Computed values

Formula; Symmetry; System; Functional; Remark; Result; observed
BaGa6; P4/mmm; -; optPBE-vdW; -; formation energy per atom -0.3 eV per atom; -
Na2ZnSiS2Se2; Fmm2; -; PET-OMAD-S (machine-learned potential); -; volume per atom 24 Å3/atom; -
Rb2NaAlF6; P-3m1; -; r2SCAN; doubtful; harmonic mean of the directional hole effective masses 9.128 m₀; -
CrCu5; Cmmm; -; PET-OMat-S (machine-learned potential); not the ground state; incompressibility 128 GPa; -
PtPbPO6; P312; -; PBEsol; -; "average DOS within approximately ±0.2 eV of the Fermi level 0.713 states/eV per atom; VRH shear modulus G 47.27 GPa; Young's modulus (Voigt–Reuss–Hill average) 119.3 GPa; elastic stiffness constant C11 254.5 GPa; elastic stiffness constant C12 131.9 GPa; elastic stiffness constant C13 42.25 GPa"; -
CdCN2; I-42d; constrained to the ZnCN2 lattice; PBEsol; doubtful: a control may not isolate what it is meant to, or may not be quite as described; calculated band gap 2.5 eV; -
Zr2TiN; P63/mmc; -; HSE06; -; formation energy per atom -0.9 eV per atom; -
Ba2OsBiO6; R-3; +1.5% uniaxial strain along [1-100]; PBEsol; not the ground state; net magnetic moment μ 0.3 Bohr magnetons per atom; -
NaRb2TeF; P4/mmm; -; SevenNet-l3i5 (machine-learned potential); -; incompressibility 22 GPa; -
Hf4N2AsTe; P-6m2; -; r²SCAN+D3(BJ); -; volume per atom 16 Å3/atom; -
rhombohedral β-CuCNS; -; uniaxial [11-20] strain of -1%; BLYP; -; calculated band gap 2.3 eV; unstrained CuCNS (beta, hexagonal (rhombohedral), R3m): band gap 3.6 eV (powder, UV-visible absorption)
Na6H4IBr; C2/m; -; PBEsol; doubtful; electron band mass 0.53 m₀; -
pyrochlore Lu2Ti2O7; Fd-3m; uniaxial [001] strain of +0.5%; r2SCAN; -; "strain energy 0.281 meV atom⁻¹; longitudinal stress in uniaxial tension (+) or compression (−) 1.585 GPa"; -
OsAlO4; P21/c; -; PBEsol; -; mean bond length at the Al site for 6-fold coordination 1.910 Å; -
Mo2Co2PtNi; P4/mmm; -; HSE06; -; lowest optical-branch frequency at the BZ center (negative for an imaginary mode) 57.96 cm⁻¹; -
NiCuIn4; P4/mmm; -; PBEsol; -; lowest optical-branch frequency at the BZ center (negative for an imaginary mode) 74.49 cm⁻¹; -